Simulation summary

TaW₃ in P2/m / r2SCAN+rVV10 / density of electronic states g(E) within roughly 0.2 eV on either side of the Fermi level: 0.317 states/eV per atom / mean magnitude of the group velocity on the Fermi surface: 7.942 10⁵ m/s
LiAlHf2O6 in Pmm2 / DFT (PBEsol) / formation energy per atom: -2.96 eV/atom
CoNiSi₂ in P4/mmm, biaxially strained by -1.2% in the (100) plane / DFT (PBE) / density of electronic states g(E) within roughly 0.2 eV on either side of the Fermi level: 0.523 states/eV per atom
Pt₂IrNiSi₄ in Pm / MACE-MPA-0 (machine-learned potential) / isotropic shear modulus μ (Hill approximation): 78.67 GPa / Young's modulus (Voigt–Reuss–Hill average): 206.4 GPa / Poisson's ratio from the Hill-averaged bulk and shear moduli: 0.312 / longitudinal wave speed c_L in a polycrystal: 5.137 km/s / aggregate shear-wave velocity V_S: 2.687 km/s / elastic Debye temperature θ_D: 368.2 K
Ta₃Mn₃Sn₂ in P-6m2 / MACE-MPA-0 (machine-learned potential) / frequency of the lowest Γ-point optical mode (negative values denote imaginary frequencies): 26.96 cm⁻¹
cinnabar mercury telluride in P3₁21 / r2SCAN+D4 / computed direct band gap: 0.923 eV [experiment: HgTe (F-43m): band gap = 0 eV (a semimetal, at an unstated temperature)]
zirconium diselenide (ZrSe₂) in P4₂/nmc / SevenNet-l3i5 (machine-learned potential) / volume: 24.4 Å³/atom
ordered BiSbS₀.₅Te₂.₅ in Pm, +1.5% axial strain in the [100] direction / PBE+D3(BJ) / distance from bismuth to the furthest atom in its first coordination sphere: 3.256 angstrom / mean strain normal to the load axis: -0.516 %
Zr2V3W4Mo in Cmm2 / DFT (r2SCAN) / volume: 16.1 Å³/atom
aluminum tantalate (AlTaO₄) in Cmc2₁, at p = 10 GPa / DFT (PBEsol) / volume: 11.1 Å³/atom [experiment: AlTaO4 (C2/m) at ambient pressure: volume = 11.73 Å³/atom (diffraction)]
CsKHCl in P4mm / DFT-LDA / direction-averaged hole mass m_h (harmonic mean): 1.043 mₑ
sodalite-type Ca₄Al₆O₁₂S in I-43m / SevenNet-l3i5+D3(BJ) (machine-learned potential) / longitudinal wave speed c_L in a polycrystal: 7.307 km/s / aggregate shear-wave velocity V_S: 3.457 km/s / elastic Debye temperature θ_D: 459.1 K